| Formula | Space group | System | observed | Theory | Remark | Result |
|---|---|---|---|---|---|---|
| cubic F$_3$HgTl | Pm$\bar{3}$m | - | - | DD-PBE0 | - | calculated band gap 4.13 eV |
| rhombohedral AlIr$_4$Nb$_2$Ti | R$\bar{3}$m | - | - | MS-PBEl | - | volume 15.3 Å³/atom |
| triclinic silicon(IV) oxide (SiO$_2$) | P1 | - | SiO2 (quartz, P3121): band gap = 9.0 eV (approximate) | HSE06 | - | calculated band gap 7.50 eV |
| Ti4RuAu | P4/mmm | - | - | PBEsol | - | density of states within about 0.2 eV of the Fermi level 0.603 states/eV per atom |
| BaNaNiF6 | C2 | - | - | HSE06 | - | calculated band gap 2.80 eV |
| monoclinic C$_3$H$_9$ClSi | P2$_1$/m | under 4 GPa | - | LDA | - | mean electron effective mass 1.08 m_e |
| triclinic C$_8$H$_7$BrO$_2$Ru | P$\bar{1}$ | under 4 GPa | - | optB88-vdW | - | calculated smallest direct gap 2.482 eV |
| tetragonal Cd$_5$SeTe$_4$ | I$\bar{4}$ | applied [110]–[001] shear of +2.25% | unstrained Cd5SeTe4 (alloy, F-43m): band gap = 1.43 eV (photoluminescence) | PBEsol | - | calculated smallest direct gap 0.531 eV |
| rhombohedral zirconium orthogermanate (ZrGeO$_4$) | R$\bar{3}$m | - | ZrGeO4 (I41/a): volume = 10.41 Å³/atom (diffraction) | r2SCAN | - | volume 10.0 Å³/atom |
| monoclinic Au$_2$CuNi$_3$Sn$_2$ | Pm | uniaxially strained by -1.2% along [100] | - | HSE06 | - | density of states within about 0.2 eV of the Fermi level 0.335 states/eV per atom |
| tetragonal Al$_3$CoNi$_3$Pt | P4mm | - | - | PBEsol+DMFT | - | largest lasting moment of a d shell in the paramagnet 0.163 μB; largest instantaneous moment of a d shell 1.326 μB; mass enhancement of the quasiparticles 1.302 |
| tetragonal AgBi$_2$PSe$_2$ | I$\bar{4}$m2 | - | - | sX-LDA | - | calculated band gap 0.00 eV |
| Kr | P63/mmc | - | - | MS-B86bl | doubtful | hole mass (harmonic mean over directions) 3.434 m_e |
| tetragonal Cd$_3$HgS$_3$Se | P4/mmm | - | - | MS2 | - | density of states within about 0.2 eV of the Fermi level 0.119 states/eV per atom |
| rhombohedral CoPtSi$_4$ | R$\bar{3}$m | - | - | r2SCAN | - | density of states within about 0.4 eV of the Fermi level 0.206 states/eV per atom |
| hexagonal HfSe$_6$Zr$_5$ | P$\bar{6}$2m | - | - | r2SCAN | - | elastic constant C33 188.6 GPa; elastic constant C44 63.78 GPa; Poisson's ratio (Hill average) 0.322; longitudinal speed of sound in a polycrystal 4.856 km/s; transverse speed of sound in a polycrystal 2.489 km/s; elastic Debye temperature 293.5 K |